DFT results

Formula  Space group  Case  Method  Remark  Result  experiment
AgPbOBr  P4/nmm, tetragonal  -  HSE06  -  theoretical least direct gap 1.19 eV  -
beta-USi2  P6/mmm, hexagonal  -  r2SCAN  -  volume 18 Å³/atom  volume 20.08 Å³/atom (diffraction)
ZnAl2O4 spinel  -  -  r2SCAN  without LO-TO splitting  highest zone-center phonon 781 cm-1  highest zone-centre phonon 758 cm⁻¹ (single crystal, Raman)
LaB2N3  P63/mcm, hexagonal  -  r2SCAN  -  volume 12 Å³/atom  -
SrLaTcH6  P3m1, trigonal  -  r2SCAN  -  density 5.33 g/cm³; cohesive energy 3.43 eV/atom  -
Nb2NF7  C2/m  -  r2SCAN+D4  -  magnetic moment 0.0 μB/atom  -
Sc2Mg2HgCd3  R3m, rhombohedral  -  PBEsol  -  density 6.93 g/cm³; states at Fermi level 0.37 per eV per atom  -
KAcHf2O6  Pmn21, orthorhombic  -  PBEsol  -  magnetic moment 0.0 μB/atom  -
LiRuIn2  Fm-3m, cubic  compare: mixture  LDA  -  volume in LDA 16.06 Å³ per atom; formation energy in LDA -0.198 eV per atom  volume 16.69 Å³/atom (diffraction)
LiMoF4  Cmmm, orthorhombic  -  harmonic phonons (r2SCAN+U, with PBE+U's Born charges)  -  lowest optical phonon at Γ (negative if imaginary) by r2SCAN+U 53 cm⁻¹; highest phonon at Γ without the LO shift by r2SCAN+U 541 cm⁻¹; lowest phonon among the waves that double the cell (negative if imaginary) by r2SCAN+U 64 cm⁻¹; most imaginary phonon (negative, or 0 if there is none) by r2SCAN+U 0 cm⁻¹; top of the phonon spectrum by r2SCAN+U 607 cm⁻¹; mean phonon frequency by r2SCAN+U 289 cm⁻¹  -
AgCa2YS4  Cmmm, orthorhombic  -  r2SCAN  -  theoretical band gap 2.4 eV  -
CaNiAl2  Cmcm, orthorhombic  wavelength: 633, thickness: 10  PBEsol, for the best-conducting or the mean polarisation  above a zero of ε1 at 1.99 eV that is too damped to count  energy of the lowest plasmon for the best-conducting or the mean polarisation 13.48 eV  -
CsTl7(TeO3)4  P1  -  r2SCAN+rVV10  -  formation energy -1.1 eV/atom  -
Li3Pd2Pt  P-6m2, hexagonal  wavelength: 633, thickness: 10  r2SCAN  -  chroma C* 2; share of sunlight that a flat surface absorbs 37 %; share of daylight that a film 10 nm thick passes 50 %; width of the hyperbolic range of photon energy 1.46 eV  -
KN3  P4/mmm, tetragonal  -  PBEsol  -  change of the gap with temperature near 300 K at a fixed lattice -2.733 meV/K; electronic permittivity in PBEsol 2.5; static permittivity in PBEsol 6.7; mean energy of the polar phonons in PBEsol 28 meV  KN3 (I4/mcm): electronic permittivity 2.3, static permittivity 6.9
YNiSi2  Cmcm, orthorhombic  wavelength: 633, thickness: 10  PBEsol, for the best-conducting or the mean polarisation  -  energy of the lowest plasmon for the best-conducting or the mean polarisation 16.56 eV  -
RbGaSn2O6  C2/m  -  r2SCAN+rVV10  -  formation energy -2.0 eV/atom  -
Sc7IrCl12  R-3, rhombohedral  -  r2SCAN+rVV10  -  largest atomic moment 0.31 μB; magnetisation 0.00 T; lead of parallel spins over the best other order 4 meV per magnetic atom  -
LaY  I41/amd, tetragonal  -  PBEsol  -  volume 33 Å³/atom  -
CaMoTeO6  P-421m, tetragonal  -  r2SCAN+rVV10  -  theoretical least direct gap 3.52 eV  -
alphaII-VO(PO4)  -  temperature: 300  Boltzmann equation in r2SCAN+rVV10  -  mean lattice thermal conductivity at 300 K by the Boltzmann equation in r2SCAN 9.90 W/(m K)  -
BeP2O6  Cc, monoclinic  -  r2SCAN+rVV10  -  theoretical least direct gap 6.77 eV  -
NaHTe  P21/m, monoclinic  -  r2SCAN  -  density 3.48 g/cm³; energy above competing phases 89 meV/atom; cohesive energy 2.38 eV/atom  -
YSnBr  P4/nmm, tetragonal  -  r2SCAN  -  magnetic moment 0.0 μB/atom  -